Computed values

Crystal & Space group & expt. & Theory & Atomic volume [Å³ per atom] \\
\hline
B$_{3}$N$_{2}$P & P3m1, trigonal & - & PET-OMat-S (machine-learned potential) & 7.7 \\
FeC$_{2}$N$_{2}$S$_{2}$ & C2/m, monoclinic & volume = 16.92 Å³/atom (10 K, diffraction) & rev-vdW-DF2 & 16.1 \\
ordered Sn$_{0.5}$Ge$_{0.5}$Se$_{0.5}$Te$_{0.5}$ & P2$_{1}$/m, monoclinic & - & rev-vdW-DF2 & 28.1 \\
Ca$_{3}$BN$_{3}$ & P4/mmm, tetragonal & volume = 14.78 Å³/atom (diffraction) & PBE & 14.9 \\
zincblende HgSe & F-43m, cubic & volume = 27.98 Å³/atom (diffraction) & Stillinger-Weber (force field) & 28.1 \\
InGaSc2O6 & Cm & - & MACE-MPA-0 (machine-learned potential) & 13.1 \\
Ba$_{2}$SrPbHf$_{4}$O$_{12}$ & I4/mmm, tetragonal & - & r²SCAN & 14.2 \\
ZrNiSi2 & Pmn21 & - & PBE & 14.5 \\
TaSi$_{2}$ & Fddd, orthorhombic & TaSi2 (P6422): volume = 14.47 Å³/atom (diffraction) & PET-OMAD-S (machine-learned potential) & 14.3 \\
ordered In$_{0.2}$Al$_{0.2}$Ga$_{0.6}$N & P2/m, monoclinic & - & PBEsol & 9.8 \\
HfSiO4 & P21 & HfSiO4 (I41/amd): volume = 10.73 Å³/atom (diffraction) & r²SCAN & 20.1 \\
thortveitite-type Cd$_{2}$V$_{2}$O$_{7}$ & - & Cd2V2O7 (P-1): volume = 12.79 Å³/atom (296 K, diffraction) & SevenNet-0 (machine-learned potential) & 14.9 \\
ordered VCoSn$_{0.75}$Si$_{0.25}$ & P-43m, cubic & - & PBE & 15.5 \\
Ba2Sr2MoRuO8 & Amm2 & - & PBE & 14.9 \\
ordered Sn$_{0.5}$Si$_{0.5}$HfO$_{4}$ & Imm2, orthorhombic & - & PBEsol & 11.2 \\
TiAl$_{4}$ & Immm, orthorhombic & - & PBE & 16.4 \\